First-principles data

At the HSE level, MgZn₃O₄ (P4̄3m, no. 215) shows a calculated E_g of 3.0 eV. In the lab, MgZn3O4 (alloy, P63mc) shows a band gap of 3.83 eV (film, optical absorption).

According to optB88-vdW, Sr2YAgS4 (P2/m) has a volume per atom of 24 Å³ per atom.

At the HSE level, kotulskite (PdTe) (P63/mmc) (+1% biaxial strain in the (0001) plane) (remark: without LO-TO splitting) shows an ω_max(Γ) of 188 cm-1.

At the r2SCAN+D3(BJ) level, Sn₃TeSe₈ (R3̄m, no. 166) (applied [112̄0]–[0001] shear of +0.75%) shows a minimum optical phonon frequency ω_min at the Γ point (imaginary modes negative) of 55.79 cm-1.